DFT results

Compound & Space group & Case & Functional & Remark & Result & observed \\
\hline
ZrNi4Sb2 & P42/mnm & (210) surface, no spin & DFT (LDA) & - & work function 4.33 eV & - \\
CaSnTeO6 & P312 & pH: 7 & a Pourbaix diagram (r2SCAN+rVV10, with tabulated energies of ions and oxides) & - & driving force to decompose in water at pH 7 and 1.23 V 0.01 eV per atom; share of its atoms other than O and H that dissolve or leave as gas at pH 7 and 1.23 V 67 %; volume of the solids with oxygen that it turns into at pH 7 and 1.23 V, over its own 0.3 & - \\
In$_7$GaO$_{12}$ & R-3 & - & DFT (r2SCAN) & - & magnetic moment 0.00 μB/atom & - \\
TiGe3Si8N16 & Pm & - & hybrid DFT (HSE06) & - & magnetic moment 0.00 μB/atom & - \\
MoRe$_2$As$_7$ & Fmm2 & - & r2SCAN+rVV10 & - & bulk modulus 175 GPa & - \\
gold & P-3m1 & - & r2SCAN+rVV10 & - & bulk modulus 118 GPa & Au (fcc): bulk modulus = 167 GPa (single crystal, 298 K, derived from measured single-crystal elastic constants) \\
HfVS$_4$ & P2/m & (001) facet & r2SCAN+rVV10 & - & surface energy 0.18 J/m2 & - \\
zinc azide & P2$_1$/c & - & r2SCAN+rVV10 & - & volume 13.3 Å³/atom & - \\
NdOBr & P4/nmm & - & r2SCAN+rVV10 & - & shear modulus 32 GPa; Young's modulus 79 GPa & - \\
Cu$_3$Al$_2$ & Cmcm & - & DFT (r2SCAN) & - & density 6.48 g/cm³; energy above competing phases 3 meV/atom; cohesive energy 4.01 eV/atom; states at Fermi level 0.21 per eV per atom & Cu3Al2 (δ): density = 6.25 g/cm³ \\
NdMgAlGeTe$_2$ & R-3m & - & DFT (r2SCAN) & - & bulk modulus 30 GPa & - \\
Mg$_5$RhPd$_5$Pb & Pmmm & - & DFT (r2SCAN) & - & formation energy -0.59 eV/atom & - \\
zinc hydroxyfluoride & Cmc2$_1$ & - & hybrid DFT (HSE06) & - & calculated band gap 4.81 eV & Zn(OH)F (Pna21): optical gap = 3.6 eV (298 K, direct transition assumed in Tauc analysis, UV-Vis Tauc plot) \\
CdZn$_2$Be$_2$S$_5$ & C2 & substitutional phosphorus on the sulfur site & the study of a defect (r2SCAN+rVV10, against HSE06's band edges, with one trapped carrier's self-interaction removed) & - & defect's formation energy in mid-gap, under the growth that favours it 0.74 eV & - \\
VFeB$_6$ & Pmn2$_1$ & - & DFT (r2SCAN) & - & shear modulus 228 GPa; Young's modulus 538 GPa & - \\
CaDy2Se4 & P2/m & - & r2SCAN+rVV10 & 4f moments left out & magnetic moment 0.00 μB/atom & - \\
Li2Pd2Be & Immm & (001) surface & the study of adsorption in the RPA (on RPBE's orbitals and structures) & - & energy of CO on one atom less that at its best other site, in the RPA 0.22 eV; energy of H on one atom less that at its best other site, in the RPA 0.12 eV & - \\
GaMoO$_3$ & R-3 & - & r2SCAN+U & - & magnetic moment 0.00 μB/atom & - \\
CdBe$_4$Te$_5$ & C2 & - & r2SCAN+rVV10 & - & magnetic moment 0.00 μB/atom & - \\
Ag$_4$Mg$_{14}$InSbTe$_{20}$ & I-4 & - & r2SCAN+rVV10 & - & formation energy -0.72 eV/atom & - \\
Nb$_{10}$Zn$_2$C$_7$ & Pm & - & DFT (r2SCAN) & - & volume 13.1 Å³/atom & - \\
InClF₂ & C222₁, No. 20 & - & hybrid DFT (HSE06) & - & calculated least direct gap 4.24 eV & - \\
H4Si2C2OF2 & Imm2 & - & r2SCAN+rVV10 & - & formation energy -1.36 eV/atom & - \\
Nb10ZnAl4 & P2/m & - & DFT (r2SCAN) & - & bulk modulus 167 GPa & - \\